DFT results

When zinc indium selenide (#82) ((001) in-plane biaxial strain of +0.75%) is calculated with r2SCAN, the lowest zone-centre optic mode frequency (negative when imaginary) is 67.83 cm-1, the mean clamped-ion dielectric constant is 6.723 and the n_∞ (orientational average) is 2.593. In experiments on ZnIn2Se4 (I-4), the electronic permittivity is 6.84 (film, nanostructure, transmittance and reflectance).
When TaWNi6 (P-6m2) is calculated with PET-OMat-S (machine-learned potential), the lowest zone-centre optic mode frequency (negative when imaginary) is 94.77 cm-1.
We ran PET-OMat-S (machine-learned potential) on MoCo2Ni (#25) and found that its lowest zone-centre optic mode frequency (negative when imaginary) is 116.9 cm-1.
When tetragonal strontium titanate ((001) in-plane biaxial strain of -3.6%) is calculated with PBE, the lowest zone-centre optic mode frequency (negative when imaginary) is -223.2 cm-1, the mean clamped-ion dielectric constant is 6.300, the n_∞ (orientational average) is 2.510 and the linear birefringence (e-ray index minus o-ray index) is -0.047. Measurements on unstrained SrTiO3 (Pm-3m) find an electronic permittivity of 6.1 (from refractive index squared) and a refractive index of 2.49 (average index). Measurements on unstrained SrTiO3 (phase not stated) find a size of the birefringence of 0.001 (single crystal, 99% 18O-substituted, ferroelectric, approximate low-temperature maximum, zero field, rotating analyzer).
We ran rigid-ion Morse (force field) on SnGe2O6 (#15) ((001) in-plane biaxial strain of +1%, no out-of-plane cell relaxation) and found that its lowest zone-centre optic mode frequency (negative when imaginary) is 107.6 cm-1.
We ran PBE on delafossite CuAlO2 (R-3m) (-1.2% biaxial strain in the (0001) plane) and found that its lowest zone-centre optic mode frequency (negative when imaginary) is 147.9 cm-1, its mean clamped-ion dielectric constant is 5.590, its n_∞ (orientational average) is 2.364 and its linear birefringence (e-ray index minus o-ray index) is -0.316. Measurements on unstrained CuAlO2 (R-3m) find an electronic permittivity of 3.6 (single crystal, along c, refractive index from interference fringes).
When ZrN (P63/mmc) (+1.5% biaxial strain in the (10-10) plane) is calculated with PET-OMat-S (machine-learned potential), the lowest zone-centre optic mode frequency (negative when imaginary) is 152.3 cm-1.
We ran GFN1-xTB (tight binding) on Ga3Al3As5Sb (P3m1) (-1% biaxial strain in the (0001) plane) and found that its lowest zone-centre optic mode frequency (negative when imaginary) is 22.44 cm-1.
We ran PET-OMAD-S (machine-learned potential) on Ag3In2CoO6 (#12) and found that its lowest zone-centre optic mode frequency (negative when imaginary) is 50.94 cm-1.
When MgCd2STe2 (#44) is calculated with PET-OMat-S (machine-learned potential), the lowest zone-centre optic mode frequency (negative when imaginary) is 34.52 cm-1.
We ran PET-OMat-S (machine-learned potential) on LiLaPbP2 (Pmmm) and found that its lowest zone-centre optic mode frequency (negative when imaginary) is -39.71 cm-1.
We ran PET-OMat-S (machine-learned potential) on L10 FeNi (P4/mmm) and found that its lowest zone-centre optic mode frequency (negative when imaginary) is 203.3 cm-1.
We ran PBE on lead titanate (#38) ((001) in-plane biaxial strain of +1.5%) and found that its lowest zone-centre optic mode frequency (negative when imaginary) is 31.62 cm-1.
When W2MoSi6 (#21) ((001) in-plane biaxial strain of +3%) is calculated with CHGNet 0.3.0 (machine-learned potential), the lowest zone-centre optic mode frequency (negative when imaginary) is 27.52 cm-1.
We ran MACE-MPA-0 (machine-learned potential) on ordered Ga0.75Al0.25As (#156) and found that its lowest zone-centre optic mode frequency (negative when imaginary) is 49.14 cm-1.
When ordered Mg0.5Zn0.5O (#156) (+1.5% strain applied along the [0001] axis) is calculated with PBEsol, the lowest zone-centre optic mode frequency (negative when imaginary) is 129.1 cm-1 and the mean clamped-ion dielectric constant is 3.807.